First-principles data

| formula | symmetry | case | functional | remark | result | lab value |
|---|---|---|---|---|---|---|
| ordered Sn$_{0.5}$Ge$_{0.5}$Bi$_{2}$Te$_{4}$ | C2/m | - | GGA-PBE | - | unit cell dimension a 27.30 angstrom; b lattice parameter 4.404 angstrom; length of lattice vector c 7.660 angstrom; density 7.418 g/cm³; mean nearest-neighbour distance 3.066 angstrom; angle β between the conventional lattice vectors a and c 95.54 deg | - |
| Tc$_{2}$Al | I4/mmm | -2.25% uniaxial strain along [001], other dimensions held | r²SCAN | - | lowest optical-branch frequency at the BZ center (negative for an imaginary mode) 280.9 cm-1 | - |
| zinc-blende InSb | F-43m | - | SevenNet-0 (machine-learned potential) | - | ΔH$_{f}$ -0.12 eV atom⁻¹ | formation enthalpy -34.1 kJ/mol (298 K, tin solution calorimetry) |
| Rb$_{2}$NaAgTi$_{2}$O$_{6}$ | C2 | - | r²SCAN | - | CBM effective mass 1.04 m_e | - |
| Cs2PdI2F4 | C2/m | +1% uniaxial strain parallel to [010] | GGA-PBE | doubtful | CBM effective mass 0.20 m_e | - |
| GaAlNSb | Pmm2 | - | PET-OMat-S (machine-learned potential) | - | volume 19.0 Å³ per atom | - |
| CdInScO$_{4}$ | R3m | - | SevenNet-l3i5 (machine-learned potential) | without LO-TO splitting | maximum zone-center phonon frequency (no LO-TO splitting) 560 cm-1 | - |
| VSSe | P6$_{3}$mc | - | GGA-PBEsol | - | net magnetization 0.26 μB per atom | - |
| RuCoNi$_{3}$Al$_{5}$ | Amm2 | - | r²SCAN+rVV10 | doubtful: it includes the strain energy of another functional's geometry | ΔH$_{f}$ -0.68 eV atom⁻¹ | - |
| DyAuGe | P6$_{3}$mc | - | GGA-PBEsol | - | mean density of states in a window of roughly ±0.2 eV centred on E$_{F}$ 2.227 states/eV per atom; spin polarisation near the Fermi level -91.01 %; largest local spin magnetic moment μ$_{spin}$ 4.638 Bohr magnetons | - |
| HfNb$_{3}$O$_{8}$ | Pmmm | +1.6% biaxial strain in the (001) plane, other dimensions held | r²SCAN | - | mean density of states in a window of roughly ±0.4 eV centred on E$_{F}$ 0.454 states/eV per atom; E$_{strain}$ 11.00 meV per atom; avg. in-plane stress (+ = tension) 9.121 GPa | - |
| ordered Zr$_{0.5}$Ti$_{0.5}$Te$_{2}$ | - | atomically thin sheet, +1.5% biaxial strain in its plane | MACE-MPA-0 (machine-learned potential) | - | E$_{strain}$ 3.156 meV per atom; mean in-plane 2D stress (positive = tensile) 0.742 N/m | - |
| Zr$_{4}$C$_{3}$N | R$\bar{3}$m | - | PET-OMAD-S (machine-learned potential) | - | volume 12.5 Å³ per atom | - |
| MnRu$_{6}$Al | P4/mmm | - | PET-OMat-S (machine-learned potential) | - | lowest optical-branch frequency at the BZ center (negative for an imaginary mode) 80.25 cm-1 | - |
| Tl3SbS3 | R3m | +1.5% uniaxial strain along [11-20] | HSE06@PBE | - | theoretical minimum direct band gap 1.771 eV | - |
| Ag2HgSiO4 | Pc | +0.8% uniaxial strain along [010] | SevenNet-l3i5 (machine-learned potential) | - | E$_{strain}$ 0.148 meV per atom; applied uniaxial stress (σ > 0 for tension) 0.396 GPa | - |
| MnBiSbTe$_{4}$ | - | atomically thin sheet | GGA-PBE | - | electron affinity χ 4.06 eV | - |
| InB$_{3}$P$_{4}$ | P$\bar{4}$3m | - | GGA-PBE | doubtful | empirical-model Hv 10.56 GPa; aggregate compressional wave velocity V$_{P}$ 7.499 km s⁻¹; speed of sound (shear waves, polycrystal) 4.318 km s⁻¹; Debye temperature from elastic constants 578.8 K | - |
| aluminum oxide | R$\bar{3}$ | +3% shear strain between [1-100] and [0001] | PET-OMat-S (machine-learned potential) | - | E$_{strain}$ 2.381 meV per atom; τ 2.723 GPa | - |
| erniggliite (Tl$_{2}$As$_{2}$SnS$_{6}$) | - | +2.4% biaxial strain in the (0001) plane, other dimensions held | GLLB-SC | - | harmonic average of the effective mass of holes over crystal directions 0.883 m_e | - |
| strontium tellurite | P2$_{1}$/m | - | r²SCANh | - | theoretical minimum direct band gap 2.606 eV | - |
| Sc$_{6}$AlN$_{7}$ | C2/m | - | r²SCAN+rVV10 | - | theoretical minimum direct band gap 1.131 eV | - |
| ordered InP$_{0.5}$Sb$_{0.5}$ | P3m1 | at 3 GPa | GGA-PBE | - | volume 29.7 Å³ per atom | - |
| CaFe$_{4}$P$_{2}$ | P4$_{2}$/mnm | - | GGA-PBE | - | unit cell dimension a 7.032 angstrom; length of lattice vector c 3.601 angstrom | - |